Computed values

| Crystal | Space group | Method | Remark | Result | measured |
|---|---|---|---|---|---|
| TiCo7Ni | Imm2 | EAM (force field) | - | VRH shear modulus G 58.93 GPa; polycrystalline Young's modulus (Hill) 158.0 GPa; highest Γ-point phonon frequency of the simulation cell 312.2 cm^-1; TiNi8–TiCo8 mixing energy (I4/mmm endmembers as reference) 0.706 meV atom⁻¹; VRH Poisson's ratio 0.340; polycrystalline P-wave velocity 5.469 km/s | - |
| AgGaP2S2Se4 | C2 | MACE-MPA-0+D3(BJ) (machine-learned potential) | - | VRH shear modulus G 12.91 GPa; polycrystalline Young's modulus (Hill) 33.91 GPa; highest Γ-point phonon frequency of the simulation cell 517.9 cm^-1; AgGaP2S6–AgGaP2Se6 mixing energy (C2 endmembers as reference) 5.216 meV atom⁻¹; VRH Poisson's ratio 0.313 | - |
| Hf4IrRh3As4 | P-43m | PET-OMat-S+D3(BJ) (machine-learned potential) | - | VRH shear modulus G 59.72 GPa; polycrystalline Young's modulus (Hill) 160.0 GPa; highest Γ-point phonon frequency of the simulation cell 224.7 cm^-1; HfRhAs–HfIrAs mixing energy (F-43m endmembers as reference) -0.359 meV atom⁻¹; VRH Poisson's ratio 0.339; polycrystalline P-wave velocity 4.627 km/s | - |
| wurtzite GaN | - | PET-MAD-S 1.6 (machine-learned potential) | - | VRH shear modulus G 109.3 GPa; polycrystalline Young's modulus (Hill) 274.9 GPa; stiffness matrix element C11 347.4 GPa; stiffness matrix element C12 126.2 GPa; stiffness matrix element C13 92.08 GPa; stiffness matrix element C33 381.6 GPa | shear modulus = 123 GPa (isotropic average of measured elastic constants), Young's modulus = 308 GPa (single crystal), C11 = 390 GPa (wurtzite, single crystal, bulk), C12 = 145 GPa (single crystal, 300 K), C13 = 110 GPa (wurtzite, 298 K), C33 = 398 GPa (wurtzite) |
| Ag3As2Rb3 | R-3m | PET-MAD-S 1.6+D3(BJ) (machine-learned potential) | - | VRH shear modulus G 9.83 GPa; polycrystalline Young's modulus (Hill) 26.18 GPa; stiffness matrix element C11 40.57 GPa; stiffness matrix element C12 15.57 GPa; stiffness matrix element C13 18.15 GPa; stiffness matrix element C33 49.30 GPa | - |
| Br6Cs2IrLi | P-3m1 | PET-OMAD-S (machine-learned potential) | - | VRH shear modulus G 5.11 GPa; polycrystalline Young's modulus (Hill) 13.20 GPa; stiffness matrix element C11 25.94 GPa; stiffness matrix element C12 7.77 GPa; stiffness matrix element C13 2.03 GPa; stiffness matrix element C33 21.69 GPa | - |
| ordered In2Al0.5Ga1.5NAs3 | Cm | PET-OMat-S (machine-learned potential) | - | VRH shear modulus G 35.01 GPa; polycrystalline Young's modulus (Hill) 88.98 GPa; highest Γ-point phonon frequency of the simulation cell 585.1 cm^-1; In2Al2NAs3–In2Ga2NAs3 mixing energy (Pmm2 endmembers as reference) 0.497 meV atom⁻¹; VRH Poisson's ratio 0.271; polycrystalline P-wave velocity 4.554 km/s | - |
| KSScSe | C2/m | MACE-MPA-0 (machine-learned potential) | - | VRH shear modulus G 26.80 GPa; polycrystalline Young's modulus (Hill) 66.17 GPa; highest Γ-point phonon frequency of the simulation cell 292.5 cm^-1; VRH Poisson's ratio 0.234; polycrystalline P-wave velocity 4.877 km/s; transverse sound velocity vt of the polycrystalline aggregate 2.872 km/s | - |
| Ag2Cr2MnS6 | C2/m | PBEsol | - | VRH shear modulus G 15.03 GPa; polycrystalline Young's modulus (Hill) 41.41 GPa; maximum atom-resolved spin moment 2.933 μB; VRH Poisson's ratio 0.377; polycrystalline P-wave velocity 4.189 km/s; transverse sound velocity vt of the polycrystalline aggregate 1.860 km/s | - |
| CdLi2SiTe4 | I-42m | LDA | - | VRH shear modulus G 10.60 GPa; polycrystalline Young's modulus (Hill) 28.74 GPa; stiffness matrix element C11 48.40 GPa; stiffness matrix element C12 33.04 GPa; stiffness matrix element C13 25.75 GPa; stiffness matrix element C33 37.68 GPa | - |
| thortveitite-type In2O7Si2 | - | MACE-MPA-0 (machine-learned potential) | - | VRH shear modulus G 60.15 GPa; polycrystalline Young's modulus (Hill) 158.2 GPa; VRH Poisson's ratio 0.315; polycrystalline P-wave velocity 6.793 km/s; transverse sound velocity vt of the polycrystalline aggregate 3.530 km/s; elastic Debye temperature θD 507.6 K | - |
| At2Cd | R-3m | PET-MAD-S 1.6+D3(BJ) (machine-learned potential) | - | VRH shear modulus G 9.26 GPa; polycrystalline Young's modulus (Hill) 23.78 GPa; stiffness matrix element C11 34.74 GPa; stiffness matrix element C12 14.73 GPa; stiffness matrix element C13 10.81 GPa; stiffness matrix element C33 26.04 GPa | - |
| Ca3NiPd | P21/m | PET-OMat-S (machine-learned potential) | - | VRH shear modulus G 14.07 GPa; polycrystalline Young's modulus (Hill) 37.52 GPa; VRH Poisson's ratio 0.333; polycrystalline P-wave velocity 3.875 km/s; transverse sound velocity vt of the polycrystalline aggregate 1.939 km/s; elastic Debye temperature θD 220.6 K | - |
| C4VW3 | Fmm2 | PET-OMat-S (machine-learned potential) | - | VRH shear modulus G 240.5 GPa; polycrystalline Young's modulus (Hill) 587.6 GPa; highest Γ-point phonon frequency of the simulation cell 687.3 cm^-1; VC–WC mixing energy (P-6m2 endmembers as reference) -16.57 meV atom⁻¹; VRH Poisson's ratio 0.222; polycrystalline P-wave velocity 7.143 km/s | - |
| CdHg4S2Se4Zn | Cm | PBEsol | - | VRH shear modulus G 16.23 GPa; polycrystalline Young's modulus (Hill) 44.41 GPa; highest Γ-point phonon frequency of the simulation cell 293.5 cm^-1; CdHg2SSe2–ZnHg2SSe2 mixing energy (Cmc21 endmembers as reference) 2.362 meV atom⁻¹; VRH Poisson's ratio 0.368; polycrystalline P-wave velocity 3.303 km/s | - |
| Hg3SSe2 | Cmc21 | PBEsol | - | VRH shear modulus G 14.39 GPa; polycrystalline Young's modulus (Hill) 39.63 GPa; VRH Poisson's ratio 0.377; polycrystalline P-wave velocity 3.042 km/s; transverse sound velocity vt of the polycrystalline aggregate 1.351 km/s; elastic Debye temperature θD 149.9 K | - |
| Cu4LaSc | P6/mmm | PET-OMAD-S (machine-learned potential) | doubtful: it relaxed to a cell whose proportions differ from the given one's by over 8% | VRH shear modulus G 19.01 GPa; polycrystalline Young's modulus (Hill) 52.73 GPa; stiffness matrix element C11 143.0 GPa; stiffness matrix element C12 83.77 GPa; stiffness matrix element C13 49.22 GPa; stiffness matrix element C33 88.23 GPa | - |
| cubic SrSnO3 | Pm-3m | AM05 | - | VRH shear modulus G 99.52 GPa; polycrystalline Young's modulus (Hill) 244.2 GPa; stiffness matrix element C11 307.2 GPa; stiffness matrix element C12 69.82 GPa; stiffness matrix element C44 88.46 GPa; VRH Poisson's ratio 0.227 | - |
| ordered Cd0.75Zn0.25S0.75Te0.25 | R3m | Stillinger-Weber (force field) | - | VRH shear modulus G 34.01 GPa; polycrystalline Young's modulus (Hill) 86.16 GPa; stiffness matrix element C11 109.6 GPa; stiffness matrix element C12 41.26 GPa; stiffness matrix element C13 34.80 GPa; stiffness matrix element C33 113.2 GPa | - |
| Al2O5V | Cmcm | MACE-MPA-0 (machine-learned potential) | - | VRH shear modulus G 83.75 GPa; polycrystalline Young's modulus (Hill) 218.5 GPa; VRH Poisson's ratio 0.304; polycrystalline P-wave velocity 8.986 km/s; transverse sound velocity vt of the polycrystalline aggregate 4.765 km/s; elastic Debye temperature θD 726.3 K | - |
| CaCoF4 | I41/a | MACE-MPA-0 (machine-learned potential) | doubtful: the cell is unstable against strain in DFT | VRH shear modulus G 26.16 GPa; polycrystalline Young's modulus (Hill) 70.07 GPa; stiffness matrix element C11 123.5 GPa; stiffness matrix element C12 62.05 GPa; stiffness matrix element C13 43.21 GPa; stiffness matrix element C33 112.9 GPa | - |
| AlCoLa2O6 | R-3 | MACE-MPA-0 (machine-learned potential) | - | VRH shear modulus G 30.99 GPa; polycrystalline Young's modulus (Hill) 86.53 GPa; stiffness matrix element C11 218.6 GPa; stiffness matrix element C12 111.8 GPa; stiffness matrix element C13 81.45 GPa; stiffness matrix element C33 260.7 GPa | - |
| NiV | P4/nmm | MEAM (force field) | - | VRH shear modulus G 71.19 GPa; polycrystalline Young's modulus (Hill) 189.5 GPa; stiffness matrix element C11 211.1 GPa; stiffness matrix element C12 175.2 GPa; stiffness matrix element C13 146.8 GPa; stiffness matrix element C33 346.8 GPa | - |
| FeMnSi | P-62m | PET-OMat-S (machine-learned potential) | - | VRH shear modulus G 71.26 GPa; polycrystalline Young's modulus (Hill) 179.8 GPa; stiffness matrix element C11 220.2 GPa; stiffness matrix element C12 47.44 GPa; stiffness matrix element C13 108.7 GPa; stiffness matrix element C33 159.2 GPa | - |
| As2Cu2Y | P-3m1 | PET-OMat-S (machine-learned potential) | - | VRH shear modulus G 31.65 GPa; polycrystalline Young's modulus (Hill) 84.88 GPa; stiffness matrix element C11 145.8 GPa; stiffness matrix element C12 60.30 GPa; stiffness matrix element C13 62.34 GPa; stiffness matrix element C33 138.0 GPa | - |
| GeSc5Te5 | C2/m | PET-MAD-S 1.6 (machine-learned potential) | - | VRH shear modulus G 37.19 GPa; polycrystalline Young's modulus (Hill) 89.91 GPa; VRH Poisson's ratio 0.209; polycrystalline P-wave velocity 4.377 km/s; transverse sound velocity vt of the polycrystalline aggregate 2.655 km/s; elastic Debye temperature θD 292.0 K | - |
| ordered Hg0.4Zn0.6Te | Cm | Stillinger-Weber (force field) | - | VRH shear modulus G 17.66 GPa; polycrystalline Young's modulus (Hill) 47.25 GPa; VRH Poisson's ratio 0.338; polycrystalline P-wave velocity 3.266 km/s; transverse sound velocity vt of the polycrystalline aggregate 1.618 km/s; elastic Debye temperature θD 173.2 K | - |
| AuBaScTe3 | P21/m | PET-OMAD-S (machine-learned potential) | - | VRH shear modulus G 17.92 GPa; polycrystalline Young's modulus (Hill) 46.77 GPa; VRH Poisson's ratio 0.305; polycrystalline P-wave velocity 3.001 km/s; transverse sound velocity vt of the polycrystalline aggregate 1.589 km/s; elastic Debye temperature θD 170.7 K | - |
| ordered In0.6Al0.4P0.2Sb0.8 | R3m | PET-MAD-S 1.6 (machine-learned potential) | - | VRH shear modulus G 23.38 GPa; polycrystalline Young's modulus (Hill) 60.45 GPa; stiffness matrix element C11 83.60 GPa; stiffness matrix element C12 31.93 GPa; stiffness matrix element C13 27.99 GPa; stiffness matrix element C33 95.06 GPa | - |
| rock-salt CaTe | Fm-3m | PBEsol | - | VRH shear modulus G 25.37 GPa; polycrystalline Young's modulus (Hill) 62.99 GPa; stiffness matrix element C11 94.08 GPa; stiffness matrix element C12 13.87 GPa; stiffness matrix element C44 18.51 GPa; VRH Poisson's ratio 0.241 | - |
| I4Ra | P-1 | PET-MAD-S 1.6 (machine-learned potential) | - | VRH shear modulus G 5.97 GPa; polycrystalline Young's modulus (Hill) 15.50 GPa; VRH Poisson's ratio 0.298; polycrystalline P-wave velocity 1.947 km/s; transverse sound velocity vt of the polycrystalline aggregate 1.044 km/s; elastic Debye temperature θD 97.97 K | - |
| Pd5Sn | Cmmm | SevenNet-0 (machine-learned potential) | - | VRH shear modulus G 34.09 GPa; polycrystalline Young's modulus (Hill) 95.55 GPa; VRH Poisson's ratio 0.401; polycrystalline P-wave velocity 4.313 km/s; transverse sound velocity vt of the polycrystalline aggregate 1.751 km/s; elastic Debye temperature θD 233.3 K | - |